First-principles data

formula & symmetry & system & lab value & theory & remark & result \\
\hline
Na$_2$LiGaAs$_2$ & Cmce & silicon incorporated on the arsenic sublattice (site 1 of 2), site fraction 1/8 & - & HSE06 & - & calculated largest spacing between adjacent energy levels near the Fermi level 0.710 eV; calculated HOMO-LUMO energy gap ΔE$_{HL}$ 0.382 eV; net spin magnetic moment per cell 1 Bohr magnetons; maximum atom-resolved spin moment 0.166 Bohr magnetons \\
β-carborundum & - & neutral carbon-on-silicon antisite defect, periodic cell with 54 atoms & undoped SiC (β (cubic, diamond-type), F-43m): band gap 2.2 eV & PBE & - & calculated largest spacing between adjacent energy levels near the Fermi level 1.346 eV; calculated HOMO-LUMO energy gap ΔE$_{HL}$ 1.346 eV \\
Mg$_2$ZnO$_3$ & P$\bar{3}$m1 & - & - & r²SCAN & - & calculated largest spacing between adjacent energy levels near the Fermi level 3.606 eV; calculated HOMO-LUMO energy gap ΔE$_{HL}$ 3.606 eV \\
lithium chloride & Immm & +1.6% biaxial strain in the (110) plane & unstrained LiCl (rock-salt, Fm-3m): band gap 9.5 eV (approximate) & PBE+D3(BJ) & - & calculated largest spacing between adjacent energy levels near the Fermi level 6.369 eV; calculated HOMO-LUMO energy gap ΔE$_{HL}$ 6.369 eV \\
rhombohedral BiFeO3 & R3c & - & ordered moment 3.75 μB (R3c, for Fe) & HSE06 & - & calculated largest spacing between adjacent energy levels near the Fermi level 3.449 eV; calculated HOMO-LUMO energy gap ΔE$_{HL}$ 3.449 eV; maximum atom-resolved spin moment 3.928 Bohr magnetons \\
Sc$_5$InN$_6$ & P$\bar{3}$m1 & neutral scandium vacancy (site 1 of 3), periodic cell with 36 atoms & - & TPSS & doubtful: the moment doesn't fit the electron count, so bands are partly filled on this k-mesh & calculated largest spacing between adjacent energy levels near the Fermi level 0.857 eV; calculated HOMO-LUMO energy gap ΔE$_{HL}$ 0.000 eV \\
In$_2$Ga$_2$SSe$_3$ & P3m1 & arsenic incorporated on the selenium sublattice (site 2 of 3), As doping level: 8.33% & - & HSE06+D3(BJ)-ATM & - & calculated largest spacing between adjacent energy levels near the Fermi level 0.410 eV; calculated HOMO-LUMO energy gap ΔE$_{HL}$ 0.000 eV \\
greenockite (cadmium monosulfide) & - & - & band gap 2.42 eV & LDA+U & - & calculated largest spacing between adjacent energy levels near the Fermi level 0.968 eV; calculated HOMO-LUMO energy gap ΔE$_{HL}$ 0.968 eV \\